DFT results

compound & space group & system & method & result & observed \\
\hline
CuFeV2O6 & R3, No. 146 & - & PBE+U & max. atomic spin moment ms 4.290 Bohr magnetons & - \\
ordered Cd0.5Zn0.5Se & Cm, No. 8 & (001) in-plane biaxial strain of -0.8% & Stillinger-Weber (force field) & strain energy per atom 1.158 meV/atom; mean in-plane stress (negative in compression) -0.930 GPa & - \\
KBiRu2O6 & Imm2, No. 44 & [001] axis strained uniaxially by -1.5% & DFT-r2SCAN & distance from K to its farthest first-shell neighbor 2.637 Å; ⟨ε⊥⟩ 0.542 % & - \\
NiSi & Pmmn & - & DFT-r2SCAN & softest optical mode frequency at q = 0 (negative if unstable) 181.9 cm⁻¹ & - \\
2H delafossite AlCuO2 & - & - & PET-OMat-S (machine-learned potential) & volume 10.2 Å³ per atom & volume = 9.99 Å³/atom (diffraction) \\
TiIr3O8 & C2/m, No. 12 & 2.5 GPa & LAK & DOS within ~0.4 eV of EF 0.398 states/eV per atom & - \\
MnFe2Pd3Ni6 & Pmm2 & - & vdW-DF-C09 & magnetic moment per atom 1.18 μ_B/atom & - \\
SnGeO2 & Aem2 & - & HSE06@PBE & calculated E_gap 2.31 eV & - \\